| Compound | Space group | System | measured | Theory | Remark | Result |
|---|---|---|---|---|---|---|
| (100)-oriented orthorhombic ZrNb2C2 surface | Immm, no. 71 | film thickness 4.8 Å | - | hybrid DFT (HSE06) | doubtful: it includes the strain energy of another functional's geometry | surface energy 3.37 J/m2 |
| Hf2TaSe3Te3 | P3m1 | neutral Te interstitial, 36-atom cell | - | TM | doubtful: a reported test of magnetic order or of stability may not show what is said of it | density of states within about 0.4 eV of the Fermi level 0.322 states/eV per atom |
| cubic Laves phase YbCo2 | - | neutral vacancy on the cobalt sublattice, simulation box of 24 atoms | - | DFT (r2SCAN) | 4f moments left out | density of states within about 0.4 eV of the Fermi level 0.848 states/eV per atom; spin polarisation near the Fermi level -68.21 %; net spin moment of the cell 20.16 μB; largest spin moment on one atom 1.642 μB |
| PtAuAg2 | Pmm2 | neutral Ag vacancy (next to 6 Ag, 2 Au and 4 Pt), 32-atom cell | - | DFT-LDA | - | density of states within about 0.4 eV of the Fermi level 0.424 states/eV per atom |
| orthorhombic InGa2P2Sb | Imm2, no. 44 | - | - | hybrid DFT (HSE06) | - | computed widest gap near the Fermi level 0.804 eV; computed gap between filled and empty levels 0.804 eV |
| rhombohedral Ca2RuGa | R3m, no. 160 | - | - | SOGGA11 | - | density of states within about 0.4 eV of the Fermi level 0.669 states/eV per atom |
| monoclinic Ru2PtAg | Cm, no. 8 | neutral antisite platinum on the silver sublattice, pure-element reservoirs, 36-atom supercell | - | DFT (PBEsol) | - | defect formation energy -0.28 eV |
| RbZnP | P-6m2 | - | - | hybrid DFT (HSE06) | - | energy of formation -0.48 eV/atom |
| Na2TlAs | P21/m | - | - | hybrid DFT (HSE06) | - | computed smallest direct gap 0.655 eV |
| tetragonal BaCo2B2 | I4/mmm, no. 139 | - | - | r2SCAN+rVV10 | - | energy of formation -0.24 eV/atom |
| orthorhombic zinc metasilicate (ZnSiO3) | Ibam, no. 72 | tin substitutional on silicon, dopant: Sn, 25% | - | M06-SX | - | computed widest gap near the Fermi level 4.870 eV; computed gap between filled and empty levels 4.870 eV |
| (10-11)-oriented trigonal SrAg2Te2 surface | P-3m1, no. 164 | film thickness 7.1 Å | - | hybrid DFT (HSE06) | - | electron affinity 2.80 eV |
| triclinic La6SnP2Se3 | P-1, no. 2 | - | - | DFT (PBEsol) | - | density of states within about 0.4 eV of the Fermi level 0.392 states/eV per atom |
| orthorhombic BiInS3 | Pnma, no. 62 | - | BiInS3 (Pnma): band gap 1.3 eV (film, 500 nm, optical absorption) | r2SCAN+D3(BJ)-ATM+SOC | - | computed widest gap near the Fermi level 1.492 eV; computed gap between filled and empty levels 1.492 eV |
| (11-20)-oriented rhombohedral ordered Mg0.2Cd0.4Zn0.4Se surface | R3m, no. 160 | film thickness 4.1 Å | - | DFT (PBEsol) | - | electron affinity 3.62 eV |
| monoclinic ordered HfS1.25Se0.5Te0.25 | Cm, no. 8 | - | - | r2SCAN+rVV10 | doubtful: the average over energy may be far from the value at the Fermi level itself, and can even change the other way | density of states within about 0.4 eV of the Fermi level 0.135 states/eV per atom |
| Ca4Au5Si3 | Cm | - | - | DFT (r2SCAN) | - | lattice constant a 10.53 Å; lattice constant b 4.452 Å; lattice constant c 10.58 Å |
| tetragonal HfRuPtSi2 | I-4m2, no. 119 | neutral antisite ruthenium on the platinum sublattice, pure-element reservoirs, 45-atom supercell | - | MACE-MPA-0 (machine-learned potential) | - | defect formation energy 0.16 eV |
| orthorhombic ordered In0.75Al0.25N | Amm2, no. 38 | neutral interstitial oxygen atom, simulation box of 32 atoms | - | DD-RSH-CAM | - | computed widest gap near the Fermi level 1.503 eV; computed gap between filled and empty levels 1.503 eV |
| monoclinic In4NPAs2 | Pm, no. 6 | oxygen substitutional on phosphorus, 1 out of 4 | - | DFT (r2SCAN) | - | computed gap between filled and empty levels 0.000 eV |
| monoclinic PbSnSSe | Cm, no. 8 | - | - | hybrid DFT (HSE06) | - | computed smallest direct gap 1.334 eV |
| tetragonal strontium hafnate | I4/mcm, no. 140 | molybdenum substitutional on strontium, 1 out of 8 | - | r2SCAN+D3(BJ) | - | net spin moment of the cell 4 μB; largest spin moment on one atom 2.777 μB |
| cubic calcium nitride hydride (Ca2NH) | Fd-3m, no. 227 | (110)-oriented surface, film thickness 8.8 Å | - | DFT-LDA | - | electron affinity 1.74 eV |
| Ba3W2O9 | R-3c | Te substituting for W, 1 in 4 | - | DFT (r2SCAN) | doubtful | substitution energy 5.24 eV |
| tetragonal MoIr2Co | I4/mmm, no. 139 | - | - | SevenNet-0 (machine-learned potential) | - | bulk modulus 249 GPa |
| rhombohedral ZrTi2VN4 | R-3m, no. 166 | - | - | hybrid DFT (HSE06) | - | density of states within about 0.2 eV of the Fermi level 0.347 states/eV per atom |
| (110)-oriented monoclinic Zr2VN2 surface | C2/m, no. 12 | film thickness 8.2 Å | - | hybrid DFT (HSE06) | doubtful: it includes the strain energy of another functional's geometry | surface energy 2.72 J/m2 |
| monoclinic Ag2GeTe3 | Cm, no. 8 | neutral antisite silver on the germanium sublattice, simulation box of 30 atoms | - | DFT (PBEsol) | - | mean outward shift of the defect site's first shell of neighbours 0.053 Å; largest shift of a host atom 0.123 Å |
| hexagonal Y2Co12P7 | P-6, no. 174 | arsenic substitutional on phosphorus (site 1 of 3), 1 out of 14 | - | DFT (PBEsol) | - | substitution energy 1.00 eV |
| (100)-oriented monoclinic Mg2Ga2Al3 surface | C2/m, no. 12 | film thickness 9.4 Å | - | hybrid DFT (HSE06) | - | density of states within about 0.2 eV of the Fermi level 0.209 states/eV per atom |
| K2MnH6 | Fm-3m | Bi substituting for Mn, 1 in 4 | - | PBEsol+SOC | doubtful: the run may have ended in a false, metastable or unconverged electronic or spin state | net spin moment of the cell 9.909 μB |
| monoclinic indium tantalate | - | mercury substitutional on indium, 1 out of 8 | - | DFT (r2SCAN) | - | substitution energy 5.50 eV |